First-principles data

crystal; symmetry; case; functional; cell volume per atom [Å³/atom]; experiment
sulfuric anhydride; #14; -; r²SCAN+rVV10; 12.7; volume 13.78 Å³/atom (diffraction)
Fe4Co3As; #229; -; r²SCAN; 11.8; -
cadmium hafnate; #148; -; GGA-PBE; 13.6; -
V5C2N3; I4/mmm; no spin; r²SCAN; 8.7; -
Pr2Mn2O7; #227; -; r²SCAN+U; 12.2; -
ZnMn6O7; R-3m; -; r²SCAN+U; 10.8; -
akaganeite (iron(III) oxide-hydroxide); #87; -; GGA-PBE; 10.5; FeO(OH) (Cmc21): volume 9.32 Å³/atom (diffraction)
TaCo2PH; #63; -; r²SCAN; 10.1; -
nickel monoboride; #225; -; GGA-PBE; 8.9; NiB (Cmcm): volume 8.02 Å³/atom (diffraction)
LiTi4CuAs2; #140; -; r²SCAN; 15.2; -
potassium cyanide; #160; -; r²SCAN; 23.2; -
CoIrBeSi; #216; -; r²SCAN; 10.8; -